Computed values

Task: estimate the r2SCAN meta-GGA result for Si₄C (Imm2, No. 44).
Answer: cell length a 3.501 Å, unit-cell parameter b 17.64 Å and unit cell dimension c 5.045 Å

Task: estimate the r2SCAN meta-GGA result for Nb₃Cr (Fm3̄m, No. 225).
Answer: cell length a 6.381 Å, D_calc 8.454 g/cc, average nearest-neighbor distance 2.763 Å and average distance between Nb and its 8 nearest neighbours 2.763 Å

Q: What does r2SCAN+rVV10 give for a selenium substitutional on germanium (Se_{Ge}) in GeSb₂Te₄ (R3m, No. 160) (1 in 4)?
A: The cell length a is 4.241 Å, the unit cell dimension c is 43.19 Å, the mean dopant–neighbour distance over the 3 closest atoms is 2.795 Å and the relative change in volume per atom is 1.620 %.

Q: What does r2SCAN meta-GGA give for GeSi5 (Pmn21)?
A: The cell length a is 3.873 Å, the unit-cell parameter b is 11.63 Å and the unit cell dimension c is 5.472 Å.

Q: What does r2SCAN meta-GGA give for a copper substitutional on iron (Cu_{Fe}) in FeB₄ (Pnnm, No. 58) (1 in 8)?
A: The cell length a is 4.574 Å, the unit-cell parameter b is 5.250 Å, the unit cell dimension c is 2.992 Å, the mean dopant–neighbour distance over the 12 closest atoms is 2.180 Å and the relative change in volume per atom is 1.147 %.

Q: What does r2SCAN+D3(BJ) give for a platinum substitutional on tantalum (Pt_{Ta}) in 2H-TaSe₂ (1 in 8)?
A: The cell length a is 3.428 Å, the unit cell dimension c is 12.96 Å, the mean dopant–neighbour distance over the 6 closest atoms is 2.620 Å and the relative change in volume per atom is -1.153 %.

Task: estimate the r2SCAN meta-GGA result for orthorhombic NiSe₂.
Answer: cell length a 4.891 Å, unit-cell parameter b 6.002 Å, unit cell dimension c 3.651 Å, D_calc 6.712 g/cc, average nearest-neighbor distance 2.438 Å and separation of the closest pair of atoms 2.438 Å
In experiments on it, a = 4.89, b = 5.96, c = 3.67 Å (X-ray powder diffraction, on the paper's own axes) and the density is 6.72 g/cm³ (kullerudite, calculated from X-ray cell).

Q: What does r2SCAN meta-GGA give for an yttrium substitutional on lanthanum (Y_{La}) in La₆RhCo₂ (P3̄1m, No. 162) (1 in 18)?
A: The cell length a is 7.094 Å, the unit cell dimension c is 6.656 Å, the mean dopant–neighbour distance over the 3 closest atoms is 2.769 Å and the relative change in volume per atom is -0.940 %.